DFT results

| Formula | Space group | Functional | Remark | Result | experimental value |
|---|---|---|---|---|---|
| Li3CuS2 | P-4m2 | DFT-PBE | - | volume per atom 14.9 Å^3/atom | - |
| Na3AuSe2 | R-3c, rhombohedral | DFT-r2SCAN | - | heat of formation -1.03 eV atom⁻¹ | - |
| InGa3 | Pmc21 | DFT-r2SCAN | - | net spin moment 0.00 μB/atom | - |
| Sc2NiIn2Sn4 | Cmmm | DFT-r2SCAN | - | volume per atom 22.2 Å^3/atom | - |
| Ba3La2Si3 | P6_3/mcm, hexagonal | DFT-r2SCAN | - | volume per atom 34.8 Å^3/atom | - |
| Cs2IrBr6 | Fm-3m | r²SCAN+rVV10 | - | net spin moment 0.11 μB/atom | - |
| double perovskite barium neodymium niobate | - | PET-OMat corrected by r²SCAN, by classical dynamics | - | mean CLTE, 300 K to 1200 K (MD, DFT-corrected potential) 10.3 10⁻⁶/K | - |
| Ag2PdF6 | P-3m1, trigonal | DFT-r2SCAN | - | heat of formation -1.40 eV atom⁻¹ | - |
| baddeleyite-type titanium dioxide | - | r²SCANh | - | calculated lowest direct bandgap 3.67 eV; theoretical density 4.61 g/cc; energy above the lowest-energy combination of other phases 47 meV atom⁻¹ | density = 4.72 g/cm³ (akaogiite); TiO2 (anatase, I41/amd): smallest direct gap = 3.5 eV |
| Mn6Co6BP5 | P-62m, hexagonal | DFT-r2SCAN | - | heat of formation -0.55 eV atom⁻¹ | - |
| Ba3Al4Si2 | P-62m, hexagonal | DFT-r2SCAN | - | theoretical density 3.64 g/cc; energy above the lowest-energy combination of other phases 0 meV atom⁻¹; cohesive energy per atom 3.73 eV atom⁻¹; DOS at EF 0.51 per eV per atom | - |
| FeCo3 | Fm-3m | DFT-r2SCAN | - | maximum on-site magnetic moment 2.94 Bohr magnetons; saturation magnetization 2.24 T; unsigned degree of spin polarisation at EF 71 %; energy of the lowest non-ferromagnetic order relative to the ferromagnetic state 267 meV per magnetic atom | - |
| Re6OsB3 | P6_3mc, hexagonal | DFT-r2SCAN | - | heat of formation -0.21 eV atom⁻¹ | - |
| gadolinium indate | P6_3cm, hexagonal | DFT-r2SCAN | the magnetic order is undecided | net spin moment 0.47 μB/atom | - |
| Lu2InF7 | Cmmm, orthorhombic | DFT-HSE06 | - | net spin moment 0.00 μB/atom | - |
| ZnP2O6 | P1 | DD-r²SCANH with spin-orbit coupling | - | lowest direct band-to-band transition energy minus band gap in DD-r2SCANH 0.00 eV | - |
| Sr2YFe3O8 | P4/mmm, tetragonal | r²SCAN+U | - | volume per atom 12.5 Å^3/atom | volume = 12.52 Å³/atom (diffraction) |
| grattarolaite (Fe3O3(PO4)) | R3m, rhombohedral | DFT-r2SCAN | - | heat of formation -1.92 eV atom⁻¹ | - |
| cesium cadmium triiodide | F222, orthorhombic | DFT-HSE06 | - | volume per atom 52.8 Å^3/atom | - |
| TlCuFe2S4 | Fmm2 | r²SCAN+rVV10 | - | maximal altermagnetic spin-splitting energy 0.46 eV; mean altermagnetic band splitting 0.079 eV; energy of the lowest non-altermagnetic order relative to the lowest altermagnetic order 3.0 meV per magnetic atom | - |
| Sc3PbC | Pm-3m, cubic | DFT-PBE | - | net spin moment 0.00 μB/atom | - |
| K7Fe2F11 | Cmmm, orthorhombic | r²SCAN+U | - | theoretical density 2.82 g/cc; energy above the lowest-energy combination of other phases 57 meV atom⁻¹ | - |
| Na3LiRu2O6 | C2/m, monoclinic | r²SCAN+rVV10 | - | maximum on-site magnetic moment 1.18 Bohr magnetons | - |
| SrMgTiO4 | Pnma | DFT-r2SCAN | - | volume per atom 12.2 Å^3/atom | - |